CeGeOSe2 in P21/m
functional: DFT-r2SCAN
quadrupole coupling size (O): 0.464 MHz
highest NQR line (O): 0.138 MHz

orthorhombic PtRuO4 in #65
functional: DFT-r2SCAN
interband onset: 0.39 eV
sunlight absorbed by an opaque piece: 63 %
daylight through a 10 nm film: 42 %
width of hyperbolic range: 0.00 eV
mean interband ε2 from 800 to 2500 nm: 7.6

hexagonal Hf2AsP in #194
functional: DFT-r2SCAN
band centre from the Fermi level (filled shells, P 3p): -4.65 eV

beta-nickel monohydride
functional: DFT-r2SCAN
shear modulus: 73.1 GPa
Young's modulus: 197 GPa
Poisson ratio: 0.35
density: 7.96 g/cm³
hydrostatic bulk modulus: 218 GPa
universal anisotropy index: 0.16
experiment: bulk modulus 191 GPa (gamma2, fcc metal lattice with octahedral H (rocksalt), powder, 300 K, x-ray diffraction equation of state)

rhombohedral Y8PtAs3Se4 in #166
functional: DFT-r2SCAN
band centre from the Fermi level (filled shells, As 4p): -3.12 eV
electrons per atom (filled shells, Se 4p): 4.7
band centre from the Fermi level (filled shells, Se 4p): -4.65 eV

tetragonal TaFe2Ni9 in #123
functional: DFT-r2SCAN
bulk modulus: 221 GPa

Sr4MnRe2O12 in R-3m
functional: r2SCAN+U
magnetic moment: 0.00 μB per atom

orthorhombic NaCuHf2Se5 in #63
functional: DFT-r2SCAN
calculated least direct gap with spin-orbit coupling: 0.78 eV

orthorhombic CuMnRhSe4 in #74
functional: DFT-r2SCAN
quadrupole coupling size (Mn): 5.07 MHz
highest NQR line (Mn): 1.49 MHz
field gradient Vzz (Rh): -2.16 ×10²¹ V/m²
field gradient's asymmetry (Rh): 0.38

MnH2Se2O8 in P21/c
functional: r2SCAN+U
field gradient Vzz (Mn): -1.37 ×10²¹ V/m²
field gradient's asymmetry (Mn): 0.48
quadrupole coupling size (Mn): 10.9 MHz
highest NQR line (Mn): 3.14 MHz

ScZr3Pd12 in P4/mmm
functional: DFT-r2SCAN
formation energy: -0.87 eV per atom

tetragonal Zr8Zn in #139
functional: DFT-r2SCAN
shear modulus: 31.4 GPa
Young's modulus: 84.4 GPa
Poisson ratio: 0.35
density: 6.61 g/cm³
hydrostatic bulk modulus: 90.5 GPa
universal anisotropy index: 1.4

cubic La6Bi2ON in #225
functional: r2SCAN+rVV10
shear modulus: 38.3 GPa
Young's modulus: 98.6 GPa
Poisson ratio: 0.29
density: 8.17 g/cm³
hydrostatic bulk modulus: 77.2 GPa
universal anisotropy index: 0.13

Fe4Pt5Al in P4/mmm
functional: DFT-r2SCAN
absorption of a small sphere in water (400 to 700 nm): 13 μm²/μm³
absorption of a small sphere in water (700 to 1350 nm): 5.4 μm²/μm³

rhombohedral BiCuP2Se6 in #148
functional: r2SCAN+rVV10 shifted to the HSE06 gap
refractive index at 589 nm (across c): 3.68
refractive index at 589 nm (along c): 3.02

monoclinic RhAgZn4 in #12
functional: DFT-r2SCAN
absorption of a small sphere in water (400 to 700 nm): 18 μm²/μm³
absorption of a small sphere in water (700 to 1350 nm): 4.7 μm²/μm³